Q: What does HSE06 give for BiSBr (bismuth sulfobromide) (space group P4/nmm, no. 129)?
A: The calculated minimum direct energy gap is 1.26 eV.
Measurements on BiSBr (Pnma) find a smallest direct gap of 1.97 eV (nanostructure, diffuse reflectance).

Task: estimate the r²SCAN result for TiOF2 (titanium oxyfluoride) (space group C2/m, no. 12).
Answer: volume per atom 11.4 Å³ per atom